Computed values

1. HgCu3C (space group Pm-3m): PW91 DOS near EF (about ±0.2 eV) 0.290 states/eV per atom
2. Zn2BaSi2 (space group Imm2): DFT-PBEsol DOS near EF (about ±0.2 eV) 0.236 states/eV per atom
3. VGa3 (space group Pm-3n), at 10 GPa: WC (remark: not the ground state) DOS near EF (about ±0.2 eV) 0.845 states/eV per atom, spin polarization ratio near the Fermi energy 61.30 %, highest spin moment of any atom 0.488 μ_B
4. delta-VN: PW91 DOS near EF (about ±0.2 eV) 0.865 states/eV per atom, mean Fermi velocity ⟨vF⟩ 4.189 10⁵ m/s, isotropic shear modulus μ (Hill approximation) 161.5 GPa, modulus of elasticity (Hill average) 414.6 GPa, elastic stiffness c11 621.9 GPa, elastic stiffness c12 168.4 GPa; vs expt.: shear modulus 159 GPa (isotropic average), Young's modulus 357 GPa (NaCl type); VN (Fm-3m): C12 135 GPa (film, line-focus acoustic microscopy); VN (cubic, Fm-3m): C11 537 GPa (epitaxial single-crystal film on MgO(001), 2.6 um thick, SAW velocity directional variation)
5. LaMnPS (space group P4/nmm), at 4 GPa: r2SCAN+rVV10 DOS near EF (about ±0.2 eV) 0.299 states/eV per atom, spin polarization ratio near the Fermi energy 5.95 %, highest spin moment of any atom 1.919 μ_B
6. Ni3Mn3Fe2 (space group Pmmm): DFT-PBEsol (remark: doubtful) DOS near EF (about ±0.2 eV) 1.054 states/eV per atom, spin polarization ratio near the Fermi energy 25.90 %, highest spin moment of any atom 2.131 μ_B
7. Sn2PbSi5 (space group Cmm2), -2% biaxial strain in the (001) plane: DFT-r2SCAN DOS near EF (about ±0.2 eV) 0.066 states/eV per atom, E(ε) − E(0) 7.707 meV per atom, mean in-plane normal stress in the tension-positive convention -2.465 GPa
8. Ag (space group Fm-3m), at 6 GPa: DFT-PBEsol DOS near EF (about ±0.2 eV) 0.255 states/eV per atom, mean Fermi velocity ⟨vF⟩ 14.43 10⁵ m/s, melting temperature 1525 K; vs expt.: Ag (Fm-3m) at ambient pressure: melting point 961 °C (99.9% pure)
9. In2CdGeO6 (space group P-6m2), at the lattice parameters of ZnIn2GeO6: DFT (LDA) DOS near EF (about ±0.2 eV) 0.090 states/eV per atom
10. NiIrCu (space group I4mm), at 3 GPa: vdW-DF-C09 DOS near EF (about ±0.2 eV) 1.311 states/eV per atom, mean Fermi velocity ⟨vF⟩ 2.665 10⁵ m/s
11. In2Ti4CN (space group P-3m1), -1.5% axial strain in the [11-20] direction: DFT (LDA) DOS near EF (about ±0.2 eV) 0.408 states/eV per atom
12. RuMoN2 (space group P3m1), pressure: 15 GPa: DFT-PBE DOS near EF (about ±0.2 eV) 0.652 states/eV per atom